Computed values

With r2SCAN+rVV10, we obtain for a substitutional platinum atom (Pt_Ag) in Ag (metallic silver) (Fm-3m) (1-in-27 replacement) (remark: doubtful) a substitution energy of -0.32 eV.
With GGA-PBEsol, we obtain for the (11-20) surface plane of TaSiC2 (P6_3mc) (d_slab = 6.4 Å) a N(E) within ~0.2 eV of E_F of 0.262 states/eV per atom.
Calculations on a zinc atom occupying an aluminum lattice site (Zn_Al) in 2H delafossite AuAlO2 (1-in-8 replacement) with PBE+rVV10L yield a calculated largest gap near E_F of 0.697 eV and a calculated energy gap between occupied and unoccupied states of 0.000 eV.
With r²SCAN, we obtain for ordered Ga0.25Al0.75As (Pm) a heat of formation of -0.58 eV per atom.
With GGA-PBEsol, we obtain for Sr2PdO3 (Immm) a V/N of 14.8 A^3/atom. Experiment gives it a volume of 15.05 Å³/atom (diffraction).
With PBE0@PBE, we obtain for an ultrathin sheet of ordered W0.5Mo0.5Te2 (Cm) (layer number N = 1) a calculated direct band gap of 2.285 eV.
With GGA-PBE, we obtain for a zinc atom occupying a cobalt lattice site (Zn_Co) (4-fold site) in Co3S4 (cobalt(II,III) sulfide) (I4_1/amd) (1-in-12 replacement) a N(E) within ~0.4 eV of E_F of 0.615 states/eV per atom, a spin polarization around the Fermi energy of -6.08 %, a net magnetic moment of the simulation cell (spin only) of 1.247 μ_B and a maximum spin magnetic moment on a single atom of 0.650 μ_B.
With GGA-PBE, we obtain for BaSrTi2O6 (BST 50/50) (Fm-3m) (remark: doubtful: the cell and its end members may not have kept one structure) a ΔE_mix vs. Pm-3m SrTiO3 and Pm-3m BaTiO3 of 7.636 meV per atom.
Calculations on the (10-10) surface plane of Sc2InN3 (P-3m1) (d_slab = 5.6 Å) with SCAN yield a calculated energy gap of 0.00 eV.
Calculations on HfPb2Si3N8 (Pm) with r2SCANh (remark: doubtful: it includes the strain energy of another functional's geometry) yield a ΔE_mix vs. P-6 Pb3Si3N8 and P-6 Hf3Si3N8 of 1.651 meV per atom.
Calculations on Cd substituting for Sn in Ni3Sn (P63/mmc) (1 in 6) with GGA-PBEsol (remark: doubtful) yield a N(E) within ~0.4 eV of E_F of 0.816 states/eV per atom.
Calculations on neutral interstitial lithium (Li_i) in SnTi2O6 (C2) (36-site supercell, all Δμ = 0 relative to the elemental phases) with MACE-MPA-0+D3(BJ) (machine-learned potential) yield an E_f of -2.44 eV.
With PET-OMat-S (machine-learned potential), we obtain for the (001) surface plane of Mo2CoS4 (C2/m) (d_slab = 10.8 Å) a specific surface energy of 1.62 J/m2.
Calculations on Ge2BiSbTe5 (Cm) with GGA-PBE (remark: doubtful: it includes the strain energy of another functional's geometry) yield a ΔE_mix vs. Cm Ge2Sb2Te5 and Cm Ge2Bi2Te5 of 0.600 meV per atom.
With optB86b-vdW, we obtain for neutral antisite antimony on the tellurium sublattice (Sb_Te) (next to 1 Bi and 2 Sb) in a sheet of BiSbSTe2 (20-atom supercell) an E_vac − E_F of 5.38 eV.
Calculations on an ultrathin sheet of MoSeTe (P6_3mc) (thickness of 2 layers) with rev-vdW-DF2 (remark: doubtful) yield an E_vac − E_CBM of 3.68 eV.
With HSE06@PBE, we obtain for ordered Ga0.75Al0.25As (Cm) a calculated energy gap of 1.11 eV. Measurements on Ga0.75Al0.25As (alloy, F-43m) find a band gap of 1.81 eV (film, 300 K, direct, reflectivity).
Calculations on a sheet of Cu2SeTe (Pmm2) (2 layers) with revPBE+D3(BJ) yield a N(E) within ~0.2 eV of E_F of 0.405 states/eV per atom.
Calculations on Bi4P4Te3S3 (P2/m) with r²SCAN (remark: doubtful: it includes the strain energy of another functional's geometry) yield a ΔE_mix vs. R-3m Bi2P2Te3 and R-3m Bi2P2S3 of -28.83 meV per atom.
Calculations on the (101) surface plane of SrCu2As2 (I4/mmm) (d_slab = 7.7 Å) with GGA-PBEsol yield an E_vac − E_F of 4.69 eV.
Calculations on neutral interstitial hydrogen (H_i) in C15 SrPd2 (supercell size: 24 atoms, chemical potential limit: Pd-rich) with PET-OMat-S (machine-learned potential) yield an E_f of -0.24 eV.
With GGA-PBEsol, we obtain for IrTe2 (iridium ditelluride) (C2/m) (remark: doubtful) a heat of formation of -0.24 eV per atom.
With rSCAN, we obtain for a (010) film of Sc2In3AlN6 (about 10 Å thick (on the ordered crystal's own axes)) an E_vac − E_CBM of 3.50 eV.
With PBE+D3(BJ), we obtain for an ultrathin sheet of Sb2Se3 (antimony(III) selenide) (Pnma) (layer number N = 1) a harmonic average of the effective mass of holes over crystal directions of 0.590 mₑ.